First-principles data

Crystal, Space group, Case, measured, Functional, Remark, Result
Ba2LiOsO6, "Fm-3m, No. 225", +0.75% equibiaxial strain in (111), unstrained Ba2LiOsO6 (Fm-3m): a = 8.101 Å (time-of-flight neutron powder diffraction), GGA-PBE, -, lattice constant a 8.230 Å; density 6.766 g/cm³; mean distance to the nearest neighbour 2.140 Å; shortest distance from O to its first shell of neighbours 1.916 Å; longest distance from O to its first shell of neighbours 1.916 Å; strain normal to the (111) plane -0.393 %
GeSiC, "Imm2, No. 44", -1% equibiaxial strain in (001), -, PET-OMat-S (machine-learned potential), -, "energy relative to the unstrained cell 1.754 meV/atom; mean in-plane stress, positive in tension -1.877 GPa"
Zr4C3N, "R-3m, No. 166", -1.5% equibiaxial strain in (0001), -, GGA-PBEsol, -, strain normal to the (0001) plane 0.856 %
SrPbSn2O6, P4/mmm, -, -, GGA-PBE, -, mean electron mass 0.24 electron masses
MnB2ZrO6, "R-3, No. 148", lattice fixed to that of MgB2ZrO6, -, GGA-PBE, -, net moment 0.50 μB per atom
NbCrCN, "P3m1, No. 156", -, -, MACE-MPA-0 (machine-learned potential), -, volume 9.7 Å³ per atom
PtSi5C5Sn, "P3m1, No. 156", [1-100] axis strained uniaxially by +2.4%, -, GGA-PBE, -, calculated band gap 0.00 eV
Ir3MgN, Pm-3m, -, -, GGA-PBE, -, energy of formation 0.26 eV per atom
InAl3O6, "Cm, No. 8", -, -, MACE-MPA-0 (machine-learned potential), -, bulk modulus 161 GPa
thortveitite-type Cd2As2O7, -, -, -, PBE+D3, -, calculated smallest direct gap 2.167 eV
HfPtS2Te2, -, 2D sheet, -, optB86b-vdW, doubtful, work function 4.64 eV
SiO2, C2/c, "+1.6% biaxial strain in the (010) plane, other dimensions held", -, GGA-PBE, -, mean distance to the nearest neighbour 1.633 Å; shortest distance from O to its first shell of neighbours 1.629 Å; longest distance from O to its first shell of neighbours 1.640 Å
CoRu, "P4/nmm, No. 129", -, -, PET-OMat-S (machine-learned potential), -, shear modulus (Hill average) 129.2 GPa; Young's modulus (Hill average) 319.5 GPa; elastic constant C11 392.4 GPa; elastic constant C12 57.55 GPa; elastic constant C13 159.5 GPa; elastic constant C33 284.6 GPa
hexagonal diamond Si, -, +1.2% equibiaxial strain in (0001), "unstrained Si (Fd-3m): smallest direct gap = 3.4 eV (298 K, at Γ)", DFT-LDA, -, calculated smallest direct gap 0.772 eV
Sc2GaAlN4, "Imm2, No. 44", [010] axis strained uniaxially by +1%, -, GGA-PBEsol, doubtful, mean electron mass 0.27 electron masses
Ag2FCl, "P4/mmm, No. 123", -, -, GGA-PBEsol, -, volume 17.3 Å³ per atom
SnGeO4, "Pmn2_1, No. 31", -2% equibiaxial strain in (010), -, SevenNet-0+D3(BJ) (machine-learned potential), -, volume 10.8 Å³ per atom
Ag5FeGe2O8, "C2, No. 5", -, -, r²SCAN, -, net moment 0.31 μB per atom
GeSi2O6, "C222, No. 21", +2.4% equibiaxial strain in (001), -, GGA-PBE, -, calculated smallest direct gap 4.687 eV
Na2LiS3, "Amm2, No. 38", -, -, GGA-PBEsol, -, volume 20.1 Å³ per atom
SnSb2O4, "R-3m, No. 166", 0.5 GPa, -, PBE+D3(BJ), -, change in volume -1.032 %
CoPd3Ni2Si3, I-4m2, -, -, PET-OMat-S (machine-learned potential), -, energy of formation -0.14 eV per atom
Ga2AlP2Sb, "P3m1, No. 156", -, -, PET-MAD-S 1.6 (machine-learned potential), -, lowest optical phonon at the zone centre (negative if imaginary) 56.43 cm⁻¹
cubic GaSb, -, -2% equibiaxial strain in (001), -, GGA-PBEsol, -, lowest optical phonon at the zone centre (negative if imaginary) 228.8 cm⁻¹